## rhombohedral Sb2Se3 in R-3m
LDA results
atomic volume: 26 Å^3/atom
observed: Sb2Se3 (Pnma): volume 27.09 Å³/atom (diffraction)

## tetragonal NbAlBa₂O₆ in P4/mmm, #123
MACE-MPA-0 (machine-learned potential) results
bulk elastic modulus: 144 GPa